DFT results

* MgZnO2 (No. 115), -3% biaxial strain in the (001) plane: DFT-LDA lowest zone-centre optic mode frequency (negative when imaginary) 168.6 cm⁻¹, ε_∞ (isotropic average) 3.691, directionally averaged long-wavelength refractive index 1.921, refractive index difference n_e − n_o -0.031
* Ni2AlAs (No. 31), +1.6% biaxial strain in the (001) plane: DFT-LDA calculated E_gap 0.00 eV
* Pb2HfTiO6 (Pmm2), +1.2% biaxial strain in the (100) plane: GGA-PBE cell volume per atom 14.2 Å^3/atom
* Ba2OTe (No. 166): GW (G0W0@PBE) calculated E_gap 2.09 eV [measured: Ba2OTe (P4/nmm): optical gap 2.93 eV (for light polarised perpendicular to c, at an unstated temperature, by optical absorption, on a thin flake of a single crystal)]
* MgZnSi2O6 (No. 146): GGA-PBE cell volume per atom 9.2 Å^3/atom
* CdGeO2Br2 (No. 25), at 1.5 GPa: DFT-LDA (remark: doubtful) mean density of states in a window of roughly ±0.2 eV centred on E_F 0.043 states/eV per atom
* TaNbGe4 (No. 3): PET-MAD-S 1.6 (machine-learned potential) (remark: without LO-TO splitting) maximum zone-center phonon frequency (no LO-TO splitting) 258 cm⁻¹
* ZrSi5N8 (No. 6), on the lattice of GeSi5N8: HSE06@PBE calculated E_gap 4.35 eV
* Ag2InAlSe4 (No. 39): PBE+D3(BJ) (remark: doubtful: it includes the strain energy of another functional's geometry) formation energy per atom -0.42 eV/atom
* lonsdaleite (carbon) (No. 194), +2% biaxial strain in the (0001) plane, other dimensions held: LCBOP (force field) (remark: without LO-TO splitting) maximum zone-center phonon frequency (no LO-TO splitting) 1280 cm⁻¹ [measured: unstrained C (diamond, Fd-3m): highest zone-centre phonon 1332 cm⁻¹ (single crystal, Raman)]
* In2SbCl (No. 31), +2% uniaxial strain along [010]: GGA-PBEsol a 4.513 angstrom, b-axis lattice constant 9.431 angstrom, lattice constant c 5.452 angstrom, density ρ 5.537 g/cm³, nearest-neighbor distance averaged over all atoms 2.709 angstrom, smallest first-neighbour distance of indium 2.601 angstrom
* TaRuN2 (P63/mmc): PET-OMat-S (machine-learned potential) second-order elastic constant C44 184.8 GPa